First-principles data

As1 S3 Tl3 [No. 160] by r2SCAN+rVV10 -> ρ 7.04 g/cm3, energy relative to competing phases -26 meV atom⁻¹, cohesive energy E$_{c}$ 3.16 eV/atom; vs experiment: density = 7.04 g/cm³ (ellisite, X-ray density, X-ray diffraction)
Ruddlesden-Popper strontium orthotitanate [No. 139] by DD-r2SCANH with spin-orbit coupling -> energy by which the lowest direct gap exceeds the band gap with the DD-r2SCANH functional 0.16 eV
B1 K2 N2 O4 Y3 [No. 166] by r2SCAN meta-GGA -> bulk modulus B 93 GPa
Cl4 Gd1 Li1 [No. 88] by an estimate of Ce³⁺'s light (PBEsol ΔSCF and a learned potential's force constants, scaled to measurement) -> estimated Ce³⁺ 5d→4f emission energy 3.54 eV